Calculated properties

## OsO2 (P-31m)
PBEsol results
enthalpy of formation: -0.95 eV per atom
observed: OsO2 (P42/mnm): formation enthalpy = -70.4 kcal/mol (298 K)

## Cr2LiAsO6 (R3, #146)
r²SCAN+U results
enthalpy of formation: -2.04 eV per atom

## AuEuSi (P-6m2, #187)
r2SCAN results
enthalpy of formation: -0.76 eV per atom

## Be2TiSi2 (P4/mmm, #123)
r2SCAN results
enthalpy of formation: 0.00 eV per atom

## TbLiO2 (Pnma, #62)
HSE06 results
enthalpy of formation: -3.01 eV per atom

## MoVFeO7 (Cc, #9)
r²SCAN+U results
enthalpy of formation: -1.96 eV per atom

## chalcopyrite silver gallium sulfide
HSEsol results
enthalpy of formation: -0.64 eV per atom
observed: formation enthalpy = -302.8 kJ/mol (298 K, EMF)

## SnInNa (Pnma, #62)
r2SCAN results
enthalpy of formation: -0.24 eV per atom

## GaCsO2 (Ima2, #46), without spin polarization
r²SCAN+U results
enthalpy of formation: -2.06 eV per atom

## Be7Se2Br10 (P1, #1)
PBE results
enthalpy of formation: -0.96 eV per atom

## RbO4 (I-42m, #121)
r2SCAN results
enthalpy of formation: -0.42 eV per atom

## Cr2LiO4 (P2_1/c, #14)
r2SCAN results
enthalpy of formation: -2.31 eV per atom

## mercury indium selenide (Fd-3m, #227)
r²SCAN+rVV10 results
enthalpy of formation: -0.57 eV per atom

## ZnAl2S4 (Pc)
r²SCANh results
enthalpy of formation: -1.23 eV per atom

## Mn5Li6O12 (C2/m, #12)
r²SCAN+U results
enthalpy of formation: -2.08 eV per atom

## bismuth oxide (C2, #5)
PBE results
enthalpy of formation: -1.11 eV per atom
observed: Bi2O3 (P21/c): formation enthalpy = -570.7 kJ/mol (298 K, Kubaschewski thermochemical tables)

## RbPt4Ge2 (R-3m)
r2SCAN results
enthalpy of formation: -0.44 eV per atom

## TaMnLi3O5 (P-1, #2)
r²SCAN+U results
enthalpy of formation: -2.58 eV per atom

## Fe3As (Pm-3m, #221)
r2SCAN results
enthalpy of formation: -0.05 eV per atom

## NpPt15Al4 (P3m1)
r2SCAN results
enthalpy of formation: -0.68 eV per atom

## Bi4B4O3F6 (R32, #155), without spin polarization
r²SCAN+rVV10 results
enthalpy of formation: -2.12 eV per atom

## Fe2Mo4C (Fd-3m, #227)
r2SCAN results
enthalpy of formation: 0.03 eV per atom

## Th3Bi2La2O12 (I4/mmm, #139)
r²SCAN+rVV10 results
enthalpy of formation: -3.34 eV per atom

## Mn5Li11SbO18 (Fdd2, #43)
r²SCAN+U results
enthalpy of formation: -2.14 eV per atom

## Ga2SrTe4 (I422, #97)
r²SCAN+rVV10 results
enthalpy of formation: -0.86 eV per atom

## beryllium sulfate (P-43n, #218)
r2SCAN results
enthalpy of formation: -1.97 eV per atom
observed: BeSO4 (α, I-4): formation enthalpy = -288.05 kcal/mol (298 K)

## cerium disilicide (I4_1/amd, #141)
BEEF-vdW results
enthalpy of formation: -0.64 eV per atom
observed: formation enthalpy = -50 kcal/mol (298 K)

## copper(II) sulfide (Pa-3, #205), without spin polarization
PBE results
enthalpy of formation: -0.09 eV per atom
observed: CuS (covellite, P63/mmc): formation enthalpy = -54.6 kJ/mol (298 K)

## PtMgLiAs (F-43m, #216), without spin polarization
r2SCAN results
enthalpy of formation: -0.52 eV per atom

## SnCo3N (Pm-3m, #221)
r2SCAN results
enthalpy of formation: 0.11 eV per atom

## CuCs3Br2F3 (P-1, #2)
r2SCAN results
enthalpy of formation: -2.17 eV per atom

## NaTe (I4/mcm, #140)
r2SCAN results
enthalpy of formation: -0.82 eV per atom
observed: NaTe (phase not stated): formation enthalpy = -41.4 kcal/mol (298 K)